DFT results

Crystal; Space group; System; Method; Remark; Result; experimental value
Zn3S2Se; P3m1; neutral Zn interstitial, 36-atom cell, from the pure elements; PBEsol+D3; doubtful: it includes the strain energy of another functional's geometry; formation enthalpy 2.74 eV; -
MnP-type PdSi; Pnma; -; PET-OMat-S (machine-learned potential); -; atomic volume 15.1 Å^3/atom; volume 14.65 Å³/atom (diffraction)
barium ditelluride; I4/mcm; V(Te)× center, 24 atoms per supercell; HSE06@PBE; -; "calculated largest energy gap near the Fermi level 0.852 eV; calculated energy gap between occupied and unoccupied states 0.852 eV"; -
Cs₂NbSbO₆; Fm-3m; -; DFT-PBEsol; doubtful; directional harmonic mean hole mass ⟨1/mh*⟩⁻¹ 0.835 m₀; -